First-principles data

Task: estimate the PBEsol result for VTi4CN4 in Immm (+1.6% biaxial strain in the (001) plane).
Answer: density of states within about 0.2 eV of the Fermi energy 0.479 states/eV per atom, strain energy 9.030 meV/atom and mean in-plane normal stress in the tension-positive convention 9.568 GPa

Task: estimate the MACE-MPA-0 (machine-learned potential) result for ScAl5N6 in P3m1.
Answer: softest optical mode frequency at q = 0 (negative if unstable) 53.51 cm-1

Task: estimate the PET-OMat-S (machine-learned potential) result for Hf4ZnSn in C2/m (+3% biaxial strain in the (001) plane).
Answer: atomic volume 22 Å3/atom

Task: estimate the r2SCAN result for dicalcium germanate (Ca2GeO4) in Pbam.
Answer: mass per unit volume 4.327 g/cc, mean nearest-neighbour distance 2.031 Å, lattice parameter a 5.692 Å, b 9.336 Å, unit cell dimension c 3.131 Å and mean bond length between the Ge site and its 6 nearest neighbours 1.971 Å
When Ca2GeO4 (α) is measured, the density is 3.62 g/cm³.

Q: What does PET-OMat-S (machine-learned potential) give for MnHfSr2O6 in I4/m?
A: The Hill shear modulus is 77.87 GPa, the E_Hill is 201.2 GPa and the total energy with respect to the P4/mmm structure is -42.69 meV/atom.

Q: What does PBEsol give for Co2RuMnGe2 in P-3m1 (remark: doubtful: it includes the strain energy of another functional's geometry)?
A: The E_f is -0.2 eV/atom.

Task: estimate the PBEsol result for silver cobaltite (AgCoO2) in R-3m.
Answer: mass per unit volume 7.966 g/cc, mean nearest-neighbour distance 2.074 Å and lattice parameter a 2.801 Å
In the lab, it shows a = 2.873, c = 18.336 Å (3-layer polytype, powder).

Task: estimate the rev-vdW-DF2 result for PbBaF4 in P4/nmm.
Answer: E_f -3.2 eV/atom

Task: estimate the PET-OMAD-S (machine-learned potential) result for Pb4SiGe5 in Imm2.
Answer: E_f 0.3 eV/atom

Task: estimate the PET-OMAD-S+D3(BJ) (machine-learned potential) result for GaBiSe2Te in R3m.
Answer: softest optical mode frequency at q = 0 (negative if unstable) 45.28 cm-1

Q: What does SevenNet-0 (machine-learned potential) give for Sn2Ag3Ni3 in Pmm2?
A: The softest optical mode frequency at q = 0 (negative if unstable) is 42.46 cm-1.

Task: estimate the PBEsol result for LiC in Immm (remark: without LO-TO splitting).
Answer: top zone-centre optical mode 1888 cm-1
As measured, it has a highest zone-centre phonon of 1872 cm⁻¹ (powder, Raman at room temperature).

Q: What does PBE give for AlGaN2 in Pmn21?
A: The calculated band gap is 3.0 eV.

Q: What does rSCAN give for Li5ScN2Te in P4/mmm (remark: doubtful)?
A: The density of states within about 0.2 eV of the Fermi energy is 0.044 states/eV per atom.

Task: estimate the r2SCAN result for nickel disilicide (NiSi2) in I4/mcm.
Answer: atomic volume 12 Å3/atom
In the lab, NiSi2 (Fm-3m) shows a volume of 13.17 Å³/atom (diffraction).

Q: What does PBEsol give for Pt3PdSiGe3 in Pm?
A: The mass per unit volume is 12.33 g/cc, the mean nearest-neighbour distance is 2.464 Å, the lattice parameter a is 5.689 Å, the b is 3.660 Å, the unit cell dimension c is 6.064 Å and the conventional unit cell angle β is 90.20 °.

Q: What does PBE give for SiGe in Amm2?
A: The atomic volume is 22 Å3/atom.

Q: What does rigid-ion Morse (force field) give for zirconium(IV) silicate (ZrSiO4) in Cmmm?
A: The softest optical mode frequency at q = 0 (negative if unstable) is -265.5 cm-1.

Task: estimate the PBEsol result for Ni3Pd3Mn2 in P-4m2.
Answer: density of states within about 0.2 eV of the Fermi energy 0.931 states/eV per atom, spin polarization around the Fermi energy -24.22 % and largest atomic spin magnetic moment 3.688 μB

Task: estimate the r2SCAN result for rock-salt cadmium(II) telluride in Fm-3m.
Answer: density of states within about 0.2 eV of the Fermi energy 0.339 states/eV per atom, Fermi-surface average of vF 5.101 10⁵ m/s, Hill shear modulus 22.49 GPa, E_Hill 59.21 GPa, stiffness matrix element C11 91.06 GPa and stiffness matrix element C12 35.17 GPa
Measurements on CdTe (F-43m) find a shear modulus of 14.2 GPa. Measurements on CdTe (cubic, F-43m) find a Young's modulus of 36.52 GPa.

Q: What does GW (G₀W₀@LDA) give for TiPbO2Te in P4mm?
A: The calculated direct gap Eg,dir is 1.426 eV.

Q: What does rSCAN give for SnZrO4 in Pnc2 (on the lattice of TiSnO4)?
A: The hole conductivity effective mass (directional harmonic mean) is 2.134 mₑ.

Task: estimate the PBE result for AlNi2O4 in I41/amd (remark: not the ground state; doubtful).
Answer: density of states within about 0.4 eV of the Fermi energy 0.473 states/eV per atom

Q: What does PBE+D3(BJ) give for SbVS4 in P-6m2?
A: The E_f is -0.4 eV/atom.